Simulation summary

Formula & Symmetry & System & lab value & Method & Remark & Average volume per atom [Å3/atom] \\
\hline
TiNi5Cu2 & I4/mmm & - & - & EAM (force field) & - & 11.7 \\
cubic SnK2Cl6 & - & - & volume = 27.45 Å³/atom (diffraction) & BLYP & - & 31.6 \\
1T-NbS2 & - & - & - & HSE06+D3(BJ) & - & 17.7 \\
Sn3Rh5 & Cmmm & - & - & DFT (PBEsol) & - & 15.7 \\
TiHf3C2Se2 & P-3m1 & - & - & DFT (PBEsol) & - & 14.8 \\
ZnTe & P6422 & at 2 GPa & ZnTe (F-43m) at ambient pressure: volume = 28.08 Å³/atom (diffraction) & bond-order (force field) & doubtful: it relaxed to a cell whose proportions differ from the given one's by over 8% & 23.9 \\
CuGa2AsS2 & I-4m2 & - & - & r2SCAN meta-GGA & - & 20.0 \\
PdFe7 & I4/mmm & - & - & DFT-LDA & - & 11.1 \\